Computed values

CuScAsCl, 2D sheet by RPBE (remark: doubtful) → work function Φ 3.44 eV
CuTaS3 in Pnma by PW91 → electron band mass 0.84 m₀
MgSiO3 (magnesium metasilicate) in C2/m, -1% equibiaxial strain in (001) by GGA-PBEsol → volume per atom 9.1 Å³/atom; vs measured: unstrained MgSiO3 (Pbca): volume 10.41 Å³/atom (diffraction)
CdZnV2O7 in C2 by PET-OMat-S (machine-learned potential) → lowest zone-centre optic mode frequency (negative when imaginary) 42.30 cm^-1
Li2NbOsO6 in R-3 by MACE-MPA-0 (machine-learned potential) → lowest zone-centre optic mode frequency (negative when imaginary) 133.6 cm^-1
InGaAl2O6 in R3 by SevenNet-0 (machine-learned potential) → stiffness matrix element C44 65.09 GPa, Poisson's ratio ν_H in the Hill approximation 0.309, polycrystalline longitudinal sound velocity 7.294 km/s, transverse elastic wave velocity in the polycrystal 3.835 km/s, Θ_D (elastic) 590.2 K
IrAgGa6 in P-6m2, at 4 GPa by PET-MAD-S 1.6 (machine-learned potential) → volume per atom 16.6 Å³/atom
hexagonal Na3P in P63/mmc by GGA-PBEsol → volume per atom 23.2 Å³/atom; vs measured: volume 23.32 Å³/atom (165 K, diffraction)
In3GaP4 in P-4m2, +1.6% (001) biaxial strain, out-of-plane dimension fixed by GFN1-xTB (tight binding) (remark: without LO-TO splitting) → highest-frequency Γ mode without LO–TO splitting 342 cm^-1
Hg2Zn2S3Se in Pm by GGA-PBEsol (remark: doubtful: it includes the strain energy of another functional's geometry) → formation enthalpy -0.44 eV per atom
WMoSe2Te2 in P-6m2, uniaxial [11-20] strain of +2% by HSE06@PBE → calculated E_g (direct) 1.219 eV
Na2RuO3 in C2/m by GGA-PBE → density of electronic states g(E) within roughly 0.4 eV on either side of the Fermi level 0.411 states/eV per atom, DOS spin polarization near E_F -59.22 %, maximum local spin moment 1.422 μB
HgS in Cmcm by rev-vdW-DF2 → calculated density 8.640 g/cc, nearest-neighbor distance averaged over all atoms 2.678 Å, unit-cell parameter a 3.752 Å, length of lattice vector b 12.52 Å, c-axis lattice parameter 3.809 Å, average nearest-neighbor distance at the 5-coordinate Hg site 2.717 Å; vs measured: HgS (trigonal, red, P3121): density 8.1 g/cm³ (293 K)
BaSr2S3 in P-3m1 by GGA-PBEsol (remark: without LO-TO splitting) → highest-frequency Γ mode without LO–TO splitting 255 cm^-1
TaNbP2 in P-6m2 by r²SCAN → density of electronic states g(E) within roughly 0.2 eV on either side of the Fermi level 0.583 states/eV per atom, avg. Fermi velocity v_F 3.588 10⁵ m/s
SnSi3O8 in Immm by r²SCAN → volume per atom 8.9 Å³/atom
Re4SSeTe6 in P3m1 by HSE (remark: doubtful) → net spin moment 0.25 μB/atom
HfW in Pm-3m, +2.4% equibiaxial strain in (110) by GGA-PBEsol → density of electronic states g(E) within roughly 0.2 eV on either side of the Fermi level 1.588 states/eV per atom, avg. Fermi velocity v_F 4.906 10⁵ m/s, strain energy per atom 15.76 meV per atom, mean biaxial stress (tension positive) 5.167 GPa
CoPt2Ni in Pmmm by SevenNet-l3i5 (machine-learned potential) (remark: without LO-TO splitting) → highest-frequency Γ mode without LO–TO splitting 251 cm^-1
Li4SiO4 in P-1 by GGA-PBE (remark: doubtful: it includes the strain energy of another functional's geometry) → formation enthalpy -2.32 eV per atom; vs measured: Li4SiO4 (P21/m): formation enthalpy -2.6621 eV/atom (298 K, crystalline, from the elements)
KVW2O8 in Imma by r²SCAN → net spin moment 0.00 μB/atom
Hf2NbN3 in Immm, on the lattice of Ti2NbN3 by vdW-DF-cx → density of electronic states g(E) within roughly 0.2 eV on either side of the Fermi level 0.281 states/eV per atom
W6C5 in C2/m by r²SCAN → density of electronic states g(E) within roughly 0.4 eV on either side of the Fermi level 0.325 states/eV per atom
Cd5ZnS3Se3 in P3m1 by r²SCAN → hole effective mass (harmonic mean over directions) 0.380 m₀, Hill-averaged shear modulus G_H 17.53 GPa, Hill-averaged Young's modulus 47.75 GPa, stiffness matrix element C11 85.31 GPa, stiffness matrix element C12 44.46 GPa
LiInS2 (lithium thioindate) in R3m by revTPSS → hole effective mass (harmonic mean over directions) 0.797 m₀
alpha-cristobalite silica, uniaxial [110] strain of -2% by Vashishta (force field) → volume per atom 13.4 Å³/atom; vs measured: unstrained SiO2 (P41212): volume 14.36 Å³/atom (301 K, diffraction)
La2AgCuSi2 in P-6m2, uniaxial [0001] strain of +1.6% by rSCAN → density of electronic states g(E) within roughly 0.2 eV on either side of the Fermi level 0.601 states/eV per atom
FePtNi6 in P4/mmm by SevenNet-0 (machine-learned potential) (remark: without LO-TO splitting) → highest-frequency Γ mode without LO–TO splitting 255 cm^-1
YScGaN3 in Pmmm by PET-MAD-S 1.6+D3(BJ) (machine-learned potential) → B_0 189 GPa
SiSe2 in I-42d by PET-OMat-S (machine-learned potential) → stiffness matrix element C44 20.03 GPa, Poisson's ratio ν_H in the Hill approximation 0.220, polycrystalline longitudinal sound velocity 3.092 km/s, transverse elastic wave velocity in the polycrystal 1.852 km/s, Θ_D (elastic) 201.4 K
Pb2TiSnO6 in Amm2 by optB86b-vdW → electron band mass 0.36 m₀
PbSb2O6 (lead metaantimonate) in P-31m by r²SCAN (remark: doubtful: two programs disagree under PBEsol) → optical anisotropy Δn (n_e − n_o) -0.046